First-principles data

Experiment gives unstrained GaN (P63mc) a volume of 11.52 Å³/atom (diffraction). According to Stillinger-Weber (force field), zinc-blende GaN (-1.2% (110) biaxial strain) has a volume per atom of 11 Å3/atom.
According to r2SCAN+D3(BJ), trigonal MgRaPH (P3m1) has a volume per atom of 22 Å3/atom.
At the PET-OMAD-S (machine-learned potential) level, hexagonal Ga2Ir3Sr (P6/mmm) shows a volume per atom of 17 Å3/atom.
At the PBEsol level, trigonal ordered Sn0.5Ge0.5 (P-3m1) (-0.8% (0001) biaxial strain) shows a volume per atom of 28 Å3/atom.
According to MACE-MPA-0+D3(BJ) (machine-learned potential), triclinic BiTlLi2I4Br2 (P1) has a volume per atom of 36 Å3/atom.
As measured, NbB (Cmcm) has a volume of 11.39 Å³/atom (diffraction). At the OFR2 level, CrB-type NbB (Cmcm) shows a volume per atom of 11 Å3/atom.
According to r²SCAN, RbScS2O8 (P-3m1) has a volume per atom of 16 Å3/atom.
According to PBEsol, MgZn4Se5 (R3m) has a volume per atom of 23 Å3/atom.
According to r2SCAN+D3(BJ)-ATM, BaPdO3 (C2/m) has a volume per atom of 15 Å3/atom.
At the PET-OMAD-S (machine-learned potential) level, monoclinic Ga2Li2S3Se (C2) shows a volume per atom of 20 Å3/atom.
When InBiO3 (Pna21) is measured, the volume is 13.99 Å³/atom (diffraction). According to r2SCAN+D4, perovskite InBiO3 (Pna2_1) has a volume per atom of 14 Å3/atom.
According to HSE06, cubic InBa2PO6 (Fm-3m) (+2.25% (001) biaxial strain) has a volume per atom of 13 Å3/atom.